Formula & Space group & System & Functional & Remark & Result & experimental value \\
\hline
CdI2 & R-3m & two-dimensional structure, 3-layer & PBE+D3 & - & theoretical bandgap 2.3 eV & bulk CdI2 (phase not stated): band gap 3.1 eV (bulk) \\
Zr2SSe2Te & - & two-dimensional structure & HSEsol & - & ionization potential 5.6 eV & - \\
HfNF & F-43m & (110) surface plane, film 12.7 angstroms in thickness & HSE06@PBE & - & theoretical bandgap 4.3 eV & - \\
Pt4S3Se3Te2 & Pm & - & DFT (PBE) & - & theoretical bandgap 0.0 eV & - \\
ilmenite-type MgSnO3 & R-3 & (11-20) surface, 7.9 Å film & r²SCAN+D3(BJ) & - & E_vac − E_CBM 5.1 eV & - \\
SnPt3S2Se6 & P3m1 & Cl_{Se} center (site 6 of 6), x_Cl = 16.7% & r2SCAN meta-GGA & doubtful & near-Fermi-level density of states (DOS, window half-width ≈ 0.4 eV) 0.300 states/eV per atom & - \\
wurtzite AlAs & P6_3mc & (10-10) surface plane, film 3.5 angstroms in thickness & r2SCAN meta-GGA & - & surface formation energy 0.6 J m-2 & - \\
K2Li8TaNbO10 & P1 & - & mBJ & doubtful & electron effective mass 5.49 m_0 & - \\
Al5PAs3Sb & Imm2 & - & r2SCAN meta-GGA & doubtful & directional harmonic mean hole mass ⟨1/m_h*⟩⁻¹ 0.289 m_0 & - \\
SnGeSb2Te5 & Cm & (010) surface plane, film 12.2 angstroms in thickness & r²SCAN+rVV10 & - & theoretical bandgap 0.6 eV & - \\
In2AlP3 & Cc & (010) surface, 18.2 Å film & HSE06@PBE & - & E_vac − E_CBM 4.0 eV & - \\
In2GaAlO6 & P-6m2 & V_{In} (q = 0) center, 30-site supercell & r2SCAN meta-GGA & - & mean outward relaxation of the nearest neighbours around the defect 0.236 angstrom; maximum host-atom displacement Δr_max 0.249 angstrom & - \\
NiSi2 & Fm-3m & (110) surface, 5.7 Å film & DFT (PBEsol) & - & surface formation energy 1.5 J m-2 & - \\
ScAl3 & P4/mmm & -1.5% biaxial strain in the (001) plane & DFT-LDA & - & near-Fermi-level density of states (DOS, window half-width ≈ 0.4 eV) 0.310 states/eV per atom & - \\
NbWSe4 & Pmmn & Li_{i} (q = 0) center, 24-site supercell & PBE+D3(BJ) & doubtful & near-Fermi-level density of states (DOS, window half-width ≈ 0.4 eV) 0.377 states/eV per atom & - \\
Cu2InAlO4 & P-3m1 & (10-10) surface plane, film 10.6 angstroms in thickness & DFT (PBEsol) & - & E_vac − E_CBM 4.5 eV & - \\
orthorhombic AgInS2 & - & Br_{S} center (site 2 of 2), 1/16 substitution & r²SCAN+D4 & - & theoretical maximum bandgap in the neighbourhood of the Fermi energy 0.875 eV; theoretical energy of the lowest unoccupied state relative to the highest occupied state 0.000 eV & undoped AgInS2 (Pna21): band gap 1.98 eV (300 K, polarized electroreflectance) \\
InAlN2 & P3m1 & H_{i} (q = 0) center, 36-site supercell & HSE06 hybrid DFT & - & theoretical maximum bandgap in the neighbourhood of the Fermi energy 0.706 eV; theoretical energy of the lowest unoccupied state relative to the highest occupied state 0.000 eV & Al0.5In0.5N (alloy, wurtzite, P63mc): optical gap 2.56 eV (film, sputtered on sapphire, degenerate n-type 10^20-10^21 cm-3, Burstein-Moss shifted) \\
Zn3HgTe4 & P-43m & - & PBEsol+D3(BJ)-ATM & - & bulk modulus 53 GPa & - \\
CuCrSe2 & R3m & (11-20) surface plane, film 7.4 angstroms in thickness & r2SCAN meta-GGA & - & net magnetic moment μ 0.8 μB/atom & - \\
ZnSiN2 & P3m1 & (0001) biaxial strain ε_∥ = +3.6%, ordered-cell indexing & vdW-DF-C09 & - & theoretical maximum bandgap in the neighbourhood of the Fermi energy 0.445 eV; theoretical energy of the lowest unoccupied state relative to the highest occupied state 0.445 eV & - \\
InGaSeTe & - & two-dimensional structure & PBE0@PBE & doubtful & E_vac − E_CBM 4.0 eV & - \\
GaBNP & P3m1 & - & PET-MAD-S 1.6 (machine-learned potential) & - & Γ-point frequency of the computational cell's topmost phonon branch 852.0 1/cm & - \\
CdSbSe3 & - & two-dimensional structure & DFT (PBEsol) & - & length of lattice vector a 6.717 angstrom; thickness t measured between outermost atomic centres 3.739 angstrom & - \\
In4Al4P4Sb3As & Cm & - & DFT (PBE) & - & average volume per atom 28 Å³/atom & - \\
InGa3Te2S2 & P3m1 & H_{i} (q = 0) center, 32-site supercell & PBE+D3(BJ) & - & theoretical energy of the lowest unoccupied state relative to the highest occupied state 0.000 eV & - \\
half-Heusler HfNiSi & - & - & PW91 & - & average volume per atom 16 Å³/atom & - \\
MoRuNi & C2/m & (001) surface plane, film 12.0 angstroms in thickness & r2SCAN meta-GGA & - & average nearest-neighbour interatomic distance 2.518 angstrom; geometric slab thickness excluding atomic radii 10.18 angstrom; shortest nearest-neighbor distance 2.457 angstrom & - \\
Al8AsPSb6 & Amm2 & - & mBJ & - & theoretical bandgap 1.4 eV & - \\
Al2MnCu & P4/mmm & (110) surface plane, film 7.9 angstroms in thickness & WC & - & WF 4.6 eV & - \\
ScInN2 & C2/m & - & vdW-DF-cx & - & theoretical bandgap 1.5 eV & - \\
K2NaLiTa4O12 & Amm2 & - & r2SCAN meta-GGA & doubtful: it includes the strain energy of another functional's geometry & heat of formation -2.9 eV per atom & - \\